We ran GGA-PBEsol on RbFeSe2 in C2/c and found that its mean atomic volume is 27.7 Å³ per atom.
In experiments on unstrained TiB2 (P6/mmm), the volume is 8.59 Å³/atom (diffraction). We ran HSEsol on AlB2-type TiB$_{2}$ (-1.2% biaxial strain in the (10-10) plane) and found that its mean atomic volume is 8.1 Å³ per atom.
When Fe5Al4Si in P4/mmm (-1.5% biaxial strain in the (110) plane) is calculated with PET-OMat-S (machine-learned potential), the mean atomic volume is 11.3 Å³ per atom.
We ran PET-OMat-S+D3(BJ) (machine-learned potential) on Ga$_{3}$Al$_{3}$TeSe$_{2}$S$_{3}$ in P31m (-1% biaxial strain in the (0001) plane) and found that its mean atomic volume is 23.4 Å³ per atom.
Measurements on ZnTa2O6 (Pbcn) find a volume of 11.32 Å³/atom (diffraction). We ran AM05 on ZnTa$_{2}$O$_{6}$ in Imm2 and found that its mean atomic volume is 12.1 Å³ per atom.
We ran GGA-PBEsol on MgAg2SnSe4 in I-42m (+0.5% biaxial strain in the (100) plane) and found that its mean atomic volume is 26.8 Å³ per atom.
We ran GGA-PBEsol on TaCo$_{2}$Sb$_{2}$ in P-3m1 and found that its mean atomic volume is 19.8 Å³ per atom.
Measurements on unstrained BeO (P63mc) find a volume of 6.90 Å³/atom (diffraction). We ran Tersoff (force field) on wurtzite BeO in P6$_{3}$mc (+1% biaxial strain in the (10-10) plane) and found that its mean atomic volume is 7.5 Å³ per atom.
We ran GGA-PBEsol on TaS in I4$_{1}$md and found that its mean atomic volume is 15.0 Å³ per atom.
When ordered Ta$_{0.25}$Nb$_{0.75}$Mo in Pmmm (-0.8% uniaxial strain along [010]) is calculated with r2SCAN+SOC, the mean atomic volume is 16.6 Å³ per atom.
When KLi$_{3}$AgNBr$_{2}$ in R3m is calculated with GGA-PBEsol, the mean atomic volume is 19.5 Å³ per atom.
As measured, unstrained VPt (P4/mmm) has a volume of 14.08 Å³/atom (diffraction). When VPt in P4/mmm (+2% uniaxial strain along [001]) is calculated with GGA-PBEsol, the mean atomic volume is 14.0 Å³ per atom.
When Ta2PtPd in Amm2 is calculated with GGA-PBEsol, the mean atomic volume is 16.2 Å³ per atom.
When Mg$_{2}$Be$_{3}$S$_{2}$Se$_{3}$ in R3m is calculated with BEEF-vdW, the mean atomic volume is 19.8 Å³ per atom.
As measured, unstrained VRh3 (Pm-3m) has a volume of 13.55 Å³/atom (diffraction). When L12 VRh$_{3}$ (+2.4% uniaxial strain along [001]) is calculated with GGA-PBEsol, the mean atomic volume is 13.4 Å³ per atom.
We ran GGA-PBEsol on MgHfAg$_{4}$ in Cmmm (at 1.5 GPa) and found that its mean atomic volume is 17.3 Å³ per atom.
We ran HSE06 hybrid DFT on AuSe$_{2}$ in P6$_{3}$/mmc and found that its mean atomic volume is 24.5 Å³ per atom.
When Zn$_{3}$PdAg in C2/c (at 2.5 GPa) is calculated with GGA-PBEsol, the mean atomic volume is 14.1 Å³ per atom.
We ran HSE06 hybrid DFT on PbZnSeTe in Cc (remark: doubtful: this method may have relaxed the cell to another structure than the given one) and found that its mean atomic volume is 30.6 Å³ per atom.
When BeCu$_{2}$GeSe$_{2}$S$_{2}$ in C2 is calculated with r2SCAN meta-GGA, the mean atomic volume is 18.6 Å³ per atom.
Experimentally, SiC (P63mc) has a volume of 10.34 Å³/atom (8-layer polytype, diffraction). We ran r2SCAN meta-GGA on 8H-SiC in P63mc and found that its mean atomic volume is 10.3 Å³ per atom.
When MnCo2Ga3 in P4/mmm is calculated with SevenNet-l3i5 (machine-learned potential), the mean atomic volume is 12.5 Å³ per atom.
We ran HSE06 hybrid DFT on Sc3HfCu2 in P4/mmm and found that its mean atomic volume is 19.5 Å³ per atom.
We ran SOGGA on Ru$_{2}$CuAl$_{3}$ in Cmmm (at 7.5 GPa) and found that its mean atomic volume is 12.5 Å³ per atom.